First-principles data

| Compound | Symmetry | Case | Method | Remark | Density of states within about 0.4 eV of the Fermi energy [states/eV per atom] | Highest spin moment of any atom [μB] | measured |
|---|---|---|---|---|---|---|---|
| potassium trifluorocobaltate(II) | P4/mmm | at 3 gigapascals | r2SCAN meta-GGA | doubtful: the run may have ended in a false, metastable or unconverged electronic or spin state | 0.685 | 2.725 | KCoF3 (P4/mmm) at ambient pressure: ordered moment = 3.33 μB (powder, for Co, neutron diffraction) |